Nd(ClO4)3 (P63/m): calculated and measured properties

Volume: lab: 13.78 Å³/atom (diffraction) | calculated: r²SCAN 13.79 Å³/atom